Computed values

- tetragonal AuNiPdZn (space group P4222): PET-OMat-S (machine-learned potential) average volume per atom 14.4 Å^3/atom
- 2H-gold: RPBE average volume per atom 18.6 Å^3/atom; vs observed: volume = 17.77 Å³/atom (diffraction)
- LiGaGe-type lithium zinc antimonide: PET-OMAD-S (machine-learned potential) average volume per atom 19.7 Å^3/atom
- hexagonal GePd4Si (space group P-6m2), at 6 gigapascals: GGA-PBEsol average volume per atom 13.8 Å^3/atom